Measurements on Pb (Fm-3m) find a volume of 30.33 Å³/atom (diffraction). r2SCAN+D4 predicts that face-centered cubic Pb has a mean atomic volume of 30.7 Å3/atom.

Measurements on EuGa2Se4 (Fddd) find a volume of 26.18 Å³/atom (diffraction). rev-vdW-DF2 predicts that EuGa$_{2}$Se$_{4}$ (space group Fddd) has a mean atomic volume of 26.0 Å3/atom.

Measurements on CsLu7S11 (Cmce) find a volume of 25.13 Å³/atom (293 K, diffraction). AM05 predicts that CsLu7S11 (space group Cmce) has a mean atomic volume of 24.8 Å3/atom.

Measurements on SmPd2Al3 (P6/mmm) find a volume of 17.76 Å³/atom (diffraction). MS2 predicts that SmPd2Al3 (space group P6/mmm) has a mean atomic volume of 17.6 Å3/atom.

HSE06+D3 gives Ti$_{2}$SnC MAX phase a mean atomic volume of 14.0 Å3/atom.

Experimentally, Pt2Si (I4/mmm) has a volume of 15.49 Å³/atom (diffraction). HSE06 gives Pt2Si (space group I4/mmm) a mean atomic volume of 15.3 Å3/atom.

In experiments on Ba2HgS5 (Pnma), the volume is 27.67 Å³/atom (293 K, diffraction). HSEsol gives Ba$_{2}$HgS$_{5}$ (space group Pnma) a mean atomic volume of 26.9 Å3/atom.

Measurements on Li (Im-3m) find a volume of 21.05 Å³/atom (20 K, diffraction). BLYP predicts that bcc Li has a mean atomic volume of 20.0 Å3/atom.

Measurements on Ni2MnSn (Fm-3m) find a volume of 13.85 Å³/atom (diffraction). rev-vdW-DF2 gives Heusler Ni$_{2}$MnSn a mean atomic volume of 13.6 Å3/atom.

When MgS (Fm-3m) is measured, the volume is 17.61 Å³/atom (diffraction). AFQMC predicts that rocksalt MgS (structure relaxed at the r²SCAN level) (remark: in a supercell of 8 atoms, carried to the infinite crystal by the RPA) has a mean atomic volume of 17.4 Å3/atom.

Experimentally, Y5Sn3 (P63/mcm) has a volume of 28.03 Å³/atom (diffraction). r2SCAN0 gives Y$_{5}$Sn$_{3}$ (space group P6$_{3}$/mcm) a mean atomic volume of 28.5 Å3/atom.

As measured, YVO4 (I41/amd) has a volume of 13.28 Å³/atom (diffraction). LDA gives zircon-type YVO$_{4}$ a mean atomic volume of 12.8 Å3/atom.